{"compound": "Mg3Nb2O8", "space_group": "R-3m", "system": "on the lattice of Mg3V2O8", "method": "DFT (r2SCAN)", "avg. NN distance r_NN [Å]": 1.873, "mean distance between the niobium site and the 4 closest atoms [Å]": 1.836}
{"compound": "ordered Al0.5Ga0.5O", "space_group": "Cc, monoclinic", "method": "RPA@r2SCAN", "enthalpy of mixing ΔH_mix from the Imm2 end members GaO and AlO [meV atom⁻¹]": -44.65}
{"compound": "KO8", "space_group": "I4mm", "method": "r2SCAN+D4", "E_form [eV/atom]": -0.23}
{"compound": "BeCd3SeTe3", "space_group": "R3m, rhombohedral", "method": "DFT (r2SCAN)", "calculated E_g [eV]": 1.03}
{"compound": "ordered ZnSe0.8Te0.2", "space_group": "R3m, rhombohedral", "method": "DFT-PBEsol", "C13 [GPa]": 36.21, "C33 [GPa]": 112.3, "C44 [GPa]": 23.91, "Poisson's ratio (Voigt–Reuss–Hill average)": 0.304, "longitudinal sound speed in the polycrystalline material [km s⁻¹]": 4.236, "transverse acoustic velocity v_T in polycrystalline form [km s⁻¹]": 2.249}
{"compound": "ordered Sn0.25Si0.75", "space_group": "P2/m, monoclinic", "method": "hybrid DFT (HSE06)", "calculated E_g [eV]": 0.60}
{"compound": "MoP", "space_group": "P-6m2", "system": "+0.5% biaxial strain in the (0001) plane", "method": "OFR2", "mean atomic volume [Å³ per atom]": 14.4, "observed": "unstrained MoP (P-6m2): volume = 14.35 Å³/atom (diffraction)"}
{"compound": "PbF4", "space_group": "I4/mmm, tetragonal", "system": "+0.5% equibiaxial strain in (001)", "method": "rev-vdW-DF2", "unit cell dimension a [Å]": 4.355, "crystal density [g/cm3]": 6.200, "avg. NN distance r_NN [Å]": 2.065, "minimum first-shell coordination distance d_min of Pb [Å]": 1.990, "distance from lead to the furthest atom in its first coordination sphere [Å]": 2.178, "(001) out-of-plane strain [%]": -0.057, "observed": "unstrained PbF4 (I4/mmm): a = 4.254 Å (powder, Guinier-de Wolff X-ray diffraction), density = 6.7 g/cm³ (293 K)"}
{"compound": "LaY2ZrO", "space_group": "P4/mmm, tetragonal", "method": "DFT-PBEsol", "softest optical mode frequency at q = 0 (negative if unstable) [cm^-1]": 100.8, "basal-plane resistivity due to electron-phonon scattering at 300 K [μΩ cm]": 49.86, "phonon resistivity ρ_ph parallel to c at T = 300 K [μΩ cm]": 38.27, "electron-phonon coupling constant λ": 0.477, "average distance an electron travels between collisions at 300 K [nm]": 3.607}
{"compound": "KPtO6I", "space_group": "P312", "system": "-0.75% biaxial strain in the (11-20) plane", "method": "r2SCAN+D3(BJ)", "⟨ε_∞⟩": 3.804, "directionally averaged long-wavelength refractive index": 1.950}
{"compound": "HgGaAlTeS2Se", "space_group": "P1", "method": "DFT (r2SCAN)", "mean atomic volume [Å³ per atom]": 26.2}
{"compound": "Mg2Os2P", "space_group": "P4/mbm, tetragonal", "method": "DFT (r2SCAN)", "calculated E_g [eV]": 0.00}